## P₆Ta₅ (P6₃/mcm)
vdW-DF-C09 results
DOS within ~0.4 eV of E_F: 0.394 states/eV per atom

## Ag₂CuSn (P3m1), at 8 gigapascals
r²SCAN results
DOS within ~0.4 eV of E_F: 0.322 states/eV per atom

## Ca₂Mn₂N (P4/mmm), (001)-plane biaxial strain: +1%, cell clamped out of plane
GGA-PBEsol results
DOS within ~0.4 eV of E_F: 0.857 states/eV per atom

## CGe₃Si₆Sn₂ (Cm), biaxially strained by -1.5% in the (001) plane
r²SCAN results
DOS within ~0.4 eV of E_F: 0.101 states/eV per atom
strain energy: 5.388 meV/atom
mean in-plane stress σ_∥ (positive = tensile): -2.587 GPa

## CNNb₂ (Cmmm), strained +0.75% in shear between [010] and [001]
GGA-PBEsol results
DOS within ~0.4 eV of E_F: 0.397 states/eV per atom
strain energy: 0.273 meV/atom
shear stress τ: 1.051 GPa

## orthorhombic NiSiTi (Pnma), biaxially strained by -1% in the (001) plane
r²SCAN results
DOS within ~0.4 eV of E_F: 0.466 states/eV per atom

## MoN₇Ti₃Zr₃ (Cm)
r²SCAN results
DOS within ~0.4 eV of E_F: 0.438 states/eV per atom

## Ag₅Au₃Sb₄ (Pmm2), at the lattice parameters of Ag₅In₃Sb₄
GGA-PBEsol results
DOS within ~0.4 eV of E_F: 0.401 states/eV per atom

## Pd₂S₃Se (Pc), (001)-plane biaxial strain: +1.6%, cell clamped out of plane
GGA-PBE results
DOS within ~0.4 eV of E_F: 0.186 states/eV per atom

## Ni3C (Pnma)
r²SCAN results
DOS within ~0.4 eV of E_F: 0.550 states/eV per atom

## NaCoZr2H11 (C2/m)
LDA results
DOS within ~0.4 eV of E_F: 0.145 states/eV per atom

## Nb₃Te₄ (P6₃/m), [11̄00] axis strained by -3%, remaining dimensions unchanged
WC results
DOS within ~0.4 eV of E_F: 0.443 states/eV per atom

## Co₁₁Rh (Pmm2), (100)-plane biaxial strain: +4.5%, cell clamped out of plane
GGA-PBEsol results
DOS within ~0.4 eV of E_F: 1.115 states/eV per atom
spin polarisation near the Fermi level: -56.51 %
largest local spin magnetic moment μ_spin: 1.752 μ_B
strain energy: 66.24 meV/atom
mean in-plane stress σ_∥ (positive = tensile): 20.03 GPa

## Mo₂NbS₈W (Cm), [010] axis strained by +2.4%, remaining dimensions unchanged
PBE+D3(BJ) results
remark: doubtful: the average over energy may be far from the value at the Fermi level itself, and can even change the other way
DOS within ~0.4 eV of E_F: 0.233 states/eV per atom

## Ir₃O₈Ru (C2/m), strained +1.5% in shear between [001] and [100]
GGA-PBE results
DOS within ~0.4 eV of E_F: 0.473 states/eV per atom

## C₄Ge₂Si₅Sn (P3m1), (101̄0)-plane biaxial strain: +1.5%, cell clamped out of plane
GFN1-xTB (tight binding) results
DOS within ~0.4 eV of E_F: 0.099 states/eV per atom
strain energy: 6.515 meV/atom
mean in-plane stress σ_∥ (positive = tensile): 4.379 GPa

## B₄Co₄Gd (P4₂/nmc), [110] axis strained uniaxially by +2.4%
GGA-PBE results
DOS within ~0.4 eV of E_F: 0.633 states/eV per atom
spin polarisation near the Fermi level: -0.55 %
largest local spin magnetic moment μ_spin: 6.765 μ_B
strain energy: 6.001 meV/atom
uniaxial stress (tension positive): 7.972 GPa

## CoFe₉Pd₂ (P4/mmm)
LDA results
DOS within ~0.4 eV of E_F: 1.050 states/eV per atom
spin polarisation near the Fermi level: -29.67 %
largest local spin magnetic moment μ_spin: 2.708 μ_B

## C₂InNb (P3m1), P3m1-type order, 38% pairs of dissimilar atoms
GGA-PBE results
DOS within ~0.4 eV of E_F: 0.173 states/eV per atom

## SbSe₄V (P6₃/mmc), biaxially strained by -3.6% in the (0001) plane
LDA results
DOS within ~0.4 eV of E_F: 0.621 states/eV per atom
spin polarisation near the Fermi level: 11.72 %
largest local spin magnetic moment μ_spin: 0.660 μ_B

## CuRh₂Se₄ (Fd3̄m), at 5 gigapascals
GGA-PBEsol results
DOS within ~0.4 eV of E_F: 0.421 states/eV per atom

## MnPd₂Sb (P4/mmm), P4/mmm-type order, 33% pairs of dissimilar atoms
GGA-PBE results
DOS within ~0.4 eV of E_F: 0.481 states/eV per atom
spin polarisation near the Fermi level: -8.81 %
largest local spin magnetic moment μ_spin: 3.866 μ_B
energy relative to the ordered Fm3̄m structure: 63.67 meV/atom
measured: MnPd2Sb (Fm-3m): ordered moment = 4.4 μB (for Mn, magnetic and neutron diffraction study)

## Br₂O₅Ru₂Sr₃ (I4/mmm), biaxially strained by +1.5% in the (001) plane
GGA-PBEsol results
DOS within ~0.4 eV of E_F: 0.642 states/eV per atom
strain energy: 2.787 meV/atom
mean in-plane stress σ_∥ (positive = tensile): 1.672 GPa

## NaNiO₂ (Cmcm), magnetic ordering: ferromagnetic
GGA-PBEsol results
remark: doubtful: the average over energy may be far from the value at the Fermi level itself, and can even change the other way
DOS within ~0.4 eV of E_F: 0.353 states/eV per atom

## Mo₂Si₈TaW (Cmm2), at 1.5 gigapascals
r²SCAN+rVV10 results
DOS within ~0.4 eV of E_F: 0.221 states/eV per atom

## Co₃PdRuSi₁₀ (Imm2)
r²SCAN results
DOS within ~0.4 eV of E_F: 0.346 states/eV per atom

## B₄Mn (Immm), AFM, alternating (110) planes
LDA results
DOS within ~0.4 eV of E_F: 0.307 states/eV per atom
largest local spin magnetic moment μ_spin: 0.000 μ_B

## C₂TaTi (Imma)
RPBE results
DOS within ~0.4 eV of E_F: 0.286 states/eV per atom

## cubic O₃Re, relaxed from R3̄c
LDA results
remark: doubtful
DOS within ~0.4 eV of E_F: 0.215 states/eV per atom

## Ge₃Si₅Ti₈ (C2/m), biaxially strained by -2% in the (100) plane
RPBE results
remark: doubtful: the average over energy may be far from the value at the Fermi level itself, and can even change the other way
DOS within ~0.4 eV of E_F: 0.562 states/eV per atom

## CrS₈Sn₂W (Pmm2)
GGA-PBEsol results
remark: doubtful: the cells may differ in a second way, such as a distortion that only some of them made, so their differences needn't come from the stated change
DOS within ~0.4 eV of E_F: 0.378 states/eV per atom

## Al₄CoNi₂Rh (Fmm2)
GGA-PBE results
DOS within ~0.4 eV of E_F: 0.508 states/eV per atom
spin polarisation near the Fermi level: 0.10 %
largest local spin magnetic moment μ_spin: 0.494 μ_B